Simulation summary

GaAl3O6 [R3], -2% uniaxial strain along [0001]; WC; calculated minimum vertical band gap: 4.480 eV [observed: GaAl3O6 (alloy, R-3c): band gap 7.88 eV (film, XPS energy-loss onset)]
ScN [Fm-3m, no. 225], in the unit cell of InN; GGA-PBEsol (remark: doubtful: the gap is so narrow that the bands may be crossed or inverted); calculated minimum vertical band gap: 0.967 eV [observed: unstrained ScN (rock-salt, Fm-3m): smallest direct gap 2.1 eV]
Ge4S2SeTe [Pm, no. 6], [100] axis strained uniaxially by +1%; LDA; calculated minimum vertical band gap: 0.741 eV
In2Al5P7 [I-4m2, no. 119]; GGA-PBEsol; calculated minimum vertical band gap: 1.308 eV
ZnCdIn4Se8 [C2]; GGA-PBEsol; calculated minimum vertical band gap: 0.761 eV
GaAs; PBEsol0; calculated minimum vertical band gap: 1.348 eV [observed: band gap 1.4 eV (cubic, 298 K)]
zinc blende ZnS; PBE0@PBE; calculated minimum vertical band gap: 4.150 eV [observed: band gap 3.6 eV (sphalerite)]
InGaAlAs3 [P3m1, no. 156], [11-20] axis strained uniaxially by +1.5%; GGA-PBE (remark: doubtful: the gap is so narrow that the bands may be crossed or inverted); calculated minimum vertical band gap: 0.035 eV
MgGeO2 [P4/nmm, no. 129]; HSEsol; calculated minimum vertical band gap: 3.037 eV
CaMgNH [I41md]; PBE+D3(BJ); calculated minimum vertical band gap: 1.682 eV
SnGeS2Se2 [Pm], +2.4% uniaxial strain along [001], other dimensions held; B3LYP; calculated minimum vertical band gap: 1.554 eV
YGaAlN3 [Cm, no. 8]; HSE06@PBE; calculated minimum vertical band gap: 3.836 eV